Simulation summary

Within PBEsol, a neutral B vacancy defect in rhombohedral Be2KBO3F2 in R32, No. 155 (36-site supercell) is found to have a total spin magnetic moment of the cell of 3 Bohr magnetons and a maximum site-projected spin moment of 0.746 Bohr magnetons.
Experiment gives NbPO5 (P4/n) a volume of 11.97 Å³/atom (298 K, diffraction). Within WC, tetragonal niobyl phosphate in P4/nmm, No. 129 is found to have a mean atomic volume of 12.0 Å^3/atom.